DFT results

[mBJ] HP3-silicon(IV) sulfide, (001) biaxial strain, ε = -1.6%: calculated smallest direct gap = 4.177 eV
[DFT (PBEsol)] CrZnF6 (R-3), -2.4% uniaxial deformation along [0001] (remark: without LO-TO splitting): top optical phonon = 632 cm⁻¹
[PET-MAD-S 1.6 (machine-learned potential)] YCuS2 (Pnma): energy of formation = -1.57 eV per atom
[rev-vdW-DF2] AlB2-type Ga2Ba: density of states within about 0.4 eV of the Fermi level = 0.657 states/eV per atom
[rVV10] Sn3STe2Se3 (P1): mean distance from Te to its 3 nearest neighbours = 3.031 Å
[DFT (PBEsol)] NbV3O10 (P1): shear modulus (Hill average) = 7.64 GPa, Young's modulus (Hill average) = 19.30 GPa, highest zone-centre vibration of the computed cell = 1057 cm⁻¹, energy of mixing from V2O5 and Nb2O5 in the Cc structure = 18.34 meV/atom, Poisson's ratio (Hill average) = 0.263, longitudinal speed of sound in a polycrystal = 3.055 km/s
[MACE-MPA-0 (machine-learned potential)] ScSbO4 (Cmmm): bulk modulus = 161 GPa
[DFT-LDA] lead monosulfide (P21/m) (remark: without LO-TO splitting): top optical phonon = 258 cm⁻¹ [experiment: PbS (Fm-3m): highest zone-centre phonon 65.04 cm⁻¹ (300 K, zone-centre TO phonon)]
[DFT (PBEsol)] Au3Ni (P4/mmm): resistivity times mean free path, ρλ (in the basal plane) = 10.05 10⁻¹⁶ Ω m², resistivity times mean free path, ρλ (along c) = 10.07 10⁻¹⁶ Ω m²
[WC] Hf2CN (Pmmn) (remark: doubtful: it includes the strain energy of another functional's geometry): energy of formation = -1.69 eV per atom
[DFT (PBEsol)] ScAg2InO4 (P-3m1): elastic constant C33 = 338.0 GPa, elastic constant C44 = 12.14 GPa, Poisson's ratio (Hill average) = 0.375
[r2SCAN meta-GGA] NdCuP2 (I-4m2): density of states within about 0.2 eV of the Fermi level = 0.602 states/eV per atom, mean Fermi velocity = 2.093 10⁵ m/s, spin polarisation near the Fermi level = 70.08 %, largest spin moment on one atom = 2.807 μB